DFT-r2SCAN gives Al7RhTi8N16 in P-1 a cell volume per atom of 9.0 Å³/atom.

DFT-r2SCAN gives Ni3Zn in No. 139 a cell volume per atom of 11.1 Å³/atom.

DFT-r2SCAN gives ScMoGe in No. 62 a cell volume per atom of 17.5 Å³/atom.

r2SCAN+U+rVV10 predicts that Sr2Mn2O5 in No. 55 has a cell volume per atom of 12.4 Å³/atom. In experiments on it, the volume is 12.58 Å³/atom (diffraction).

DFT-r2SCAN predicts that tetragonal NaTaO3 in P4/mbm has a cell volume per atom of 11.9 Å³/atom. In experiments on NaTaO3 (Pnma), the volume is 11.74 Å³/atom (diffraction).

r2SCAN+rVV10 gives Rb2AuCd in No. 63 a cell volume per atom of 36.6 Å³/atom.

r2SCAN+rVV10 predicts that Sc4C2Cl5 in No. 12 has a cell volume per atom of 18.9 Å³/atom.

DFT-r2SCAN gives Zn4OS3 in P-43m a cell volume per atom of 17.4 Å³/atom.

r2SCAN+rVV10 gives Fe2P-type Pt2Ge in P-62m a cell volume per atom of 15.3 Å³/atom.

DFT-r2SCAN predicts that Sc4SbTe3 in No. 194 has a cell volume per atom of 25.7 Å³/atom.

r2SCANh predicts that Ca7HgNb16O32 in Cm has a cell volume per atom of 12.5 Å³/atom.

r2SCAN+rVV10 predicts that AgScS2 in R3m has a cell volume per atom of 20.6 Å³/atom.

DFT-r2SCAN gives Y3Ru2Au in No. 123 a cell volume per atom of 20.7 Å³/atom.

DFT-r2SCAN predicts that Sc3SiN2 in No. 194 has a cell volume per atom of 13.8 Å³/atom.

DFT-r2SCAN predicts that Y2Bi in I4/mmm has a cell volume per atom of 29.8 Å³/atom.

DFT-r2SCAN predicts that NeRh34S30 in Pm-3m (no spin) has a cell volume per atom of 15.3 Å³/atom.

r2SCAN+U+rVV10 gives NiSb2O4 in No. 135 a cell volume per atom of 14.8 Å³/atom. Measurements on it find a volume of 14.79 Å³/atom (diffraction).

r2SCAN+U predicts that tetragonal spinel Cu2GeO4 has a cell volume per atom of 10.6 Å³/atom.

DFT-r2SCAN predicts that Y2ZnSi3 in No. 70 has a cell volume per atom of 19.0 Å³/atom.

r2SCANh gives Ag8Ga7BO16 in No. 12 a cell volume per atom of 11.4 Å³/atom.

r2SCAN+rVV10 predicts that n = 3 Ruddlesden–Popper Sr4Ti3O10 has a cell volume per atom of 12.5 Å³/atom.

DFT-r2SCAN gives Ac3CoO6 in No. 36 a cell volume per atom of 17.4 Å³/atom.

DFT-r2SCAN predicts that Y3Cu11 in No. 71 has a cell volume per atom of 15.4 Å³/atom.

r2SCAN+rVV10 predicts that rock-salt ScP in No. 225 has a cell volume per atom of 18.7 Å³/atom. Measurements on it find a volume of 18.74 Å³/atom (diffraction).